CrAl intermetallic in Fd-3m, +1.5% (110) biaxial strain
functional: evGW0@r2SCAN
calculated minimum vertical band gap: 1.056 eV

ZrW2O8 in P-3m1
functional: r2SCAN+rVV10
calculated minimum vertical band gap: 4.062 eV
experiment: ZrW2O8 (P213): band gap = 4.0 eV

ordered ZrI2Br0.5Cl0.5 in Pm, 1.5 GPa
functional: HSE12s
calculated minimum vertical band gap: 0.977 eV

ordered Hg0.25Cd0.75S in R3m
functional: DFT (r2SCAN)
calculated minimum vertical band gap: 0.864 eV

Be4FeGe (beryllium iron germanide) in F-43m, keeping the Be4FeSi lattice
functional: hybrid DFT (HSE06)
calculated minimum vertical band gap: 0.302 eV

C8H8N4O2 in P21/c
functional: DFT-LDA
calculated minimum vertical band gap: 4.391 eV

In2Al10AsP7Sb4 in Cm
functional: hybrid DFT (HSE06)
calculated minimum vertical band gap: 0.768 eV

strontium aluminum niobate in Fm-3m, +2.4% [111] uniaxial strain
functional: DD-RSH-CAM
calculated minimum vertical band gap: 5.827 eV

chalcopyrite cadmium silicon diarsenide, -1% [001] uniaxial strain
functional: hybrid DFT (HSE06)
calculated minimum vertical band gap: 1.475 eV
directionally averaged hole effective mass (harmonic mean): 0.179 m_e
total energy per atom referenced to zero strain: 0.445 meV atom⁻¹
uniaxial tensile stress (negative in compression): -0.517 GPa
experiment: unstrained CdSiAs2 (chalcopyrite, I-42d): band gap = 1.55 eV (298 K, direct)

ordered PbCdS1.75Se0.25 in P3m1
functional: r2SCANh
calculated minimum vertical band gap: 1.800 eV

F3O3SeTl3 in R3m
functional: mBJ
calculated minimum vertical band gap: 2.645 eV

carbon dioxide phase III
functional: rVV10
calculated minimum vertical band gap: 6.767 eV

BaPbSc4O8 (barium lead scandium oxide) in Pm
functional: hybrid DFT (HSE06)
calculated minimum vertical band gap: 5.222 eV

HfGeN2O in Cc, -0.5% biaxial strain in the (001) plane
functional: ωB97X
calculated minimum vertical band gap: 9.259 eV

Cl4H2Si2 in P21/c, +1% [001] uniaxial strain
functional: MS-PBEl
calculated minimum vertical band gap: 5.192 eV

ordered PtGeTe0.5Se0.5 in P21, -1% [010] uniaxial strain
functional: GW (G₀W₀@HSE06)
calculated minimum vertical band gap: 1.544 eV

MgHg2Zn3Te6 (magnesium mercury zinc telluride) in P3m1
functional: hybrid DFT (HSE06)
calculated minimum vertical band gap: 1.134 eV
directionally averaged hole effective mass (harmonic mean): 0.243 m_e

C10H4N2S2 in P-1, +0.5% (010) biaxial strain
functional: MS2
calculated minimum vertical band gap: 2.361 eV

anti-Ruddlesden–Popper Bi2Ca4O, +1.5% [100] uniaxial strain
functional: DFT (PBEsol)
calculated minimum vertical band gap: 0.974 eV

ordered K2LiAl0.5Ga0.5P2 in I222, 4 GPa
functional: DFT-LDA
calculated minimum vertical band gap: 1.877 eV

TlBr2I in P63/mmc
functional: M05
calculated minimum vertical band gap: 3.972 eV

tetragonal tungstia in P4/ncc, +2.4% [100] uniaxial strain
functional: DFT (PBEsol)
calculated minimum vertical band gap: 0.500 eV
experiment: unstrained WO3 (P21/c): smallest direct gap = 3.5 eV (direct optical gap, photoelectrochemical)

BeSeTeZn in R3m
functional: PBEsol0
calculated minimum vertical band gap: 3.128 eV

HInS in Pm, +2% [001] uniaxial strain
functional: SCAN+rVV10
calculated minimum vertical band gap: 1.895 eV

F2NbO8Sn2V in Cm
functional: HSE12s
calculated minimum vertical band gap: 5.259 eV

N6OSb4 in Pnnm
functional: DD-r2SCANH
calculated minimum vertical band gap: 3.289 eV

N2O2Pt in R-3m, -2.4% [1-100] uniaxial strain
functional: HSE06+D3(BJ)
calculated minimum vertical band gap: 3.825 eV
50th-percentile optical transition energy: 7.347 eV

ordered PbSe0.8Te0.2 in Immm
functional: MS1
calculated minimum vertical band gap: 0.455 eV

tetragonal calcium titanium trioxide perovskite, -4.5% (001) biaxial strain, out-of-plane dimension fixed
functional: mBJ
calculated minimum vertical band gap: 3.454 eV
experiment: unstrained CaTiO3 (orthorhombic perovskite, Pnma): smallest direct gap = 3.5 eV (Gamma-Gamma, approximate)

ScTaO4 in Cmmm, +2% uniaxial strain along [010], other dimensions held
functional: B3LYP
calculated minimum vertical band gap: 4.153 eV

Mg2ScTaO6 (magnesium scandium tantalum oxide) in R3
functional: r2SCAN+rVV10
calculated minimum vertical band gap: 4.992 eV

ordered Mg0.2Cd0.4Hg0.4S in R3m, 4 GPa
functional: hybrid DFT (HSE06)
calculated minimum vertical band gap: 1.541 eV